formula, symmetry, system, measured, functional, remark, calculated electronic band gap [eV]
Y6Al2C, Fm-3m, at the lattice parameters of Y6Al2O, -, optB88-vdW, -, 0.00
Zr4PtAg, P4/mmm, -, -, DFT-HSE06, -, 0.00
Ta2VCo2Cu, C2/m, -, -, PBEsol+SOC, -, 0.00
SrNiF6, R-3m, ε_biax = -1.5% in the (11-20) plane, -, DFT-r2SCAN, -, 2.09
CuCd2InSe4, Cm, ε_biax = -1% in the (010) plane, "unstrained CuCd2InSe4 (alloy, F-43m): band gap = 1.05 eV", DFT-r2SCAN, doubtful: the gap is so narrow that the bands may be crossed or inverted, 0.02
SrCdO2, R-3m, -, -, DFT-HSE06, -, 3.12
Pb2BO3Br, P321, -, band gap = 3.33 eV (UV absorption edge), TPSS, -, 3.53
monoclinic ZrO2, P21/c, -, "band gap = 5.83 eV (monoclinic, direct)", DFT-HSE06, -, 5.23
SnTa2S4Se2, C2/m, -, -, rVV10, -, 0.00
LaAuZn2Si, Imm2, at the lattice parameters of LaAuZn2Ge, -, DFT-PBEsol, -, 0.00
HgInSbS, Cm, -, -, AM05, -, 0.00
Pb3Si, Pmma, -, -, DFT-HSE06, -, 0.00
Y3InN, Pm-3m, ε_biax = +2.25% in the (001) plane, -, DFT-HSE06, -, 0.00
Hf2MoVN2, Pm, -, -, rMS-RPBEl, -, 0.00
Y2SSe2, Immm, ε_biax = -3% in the (100) plane, -, DFT-PBEsol, -, 0.87
Ba2AuBi, Fm-3m, -, -, evGW0@r²SCAN, -, 0.92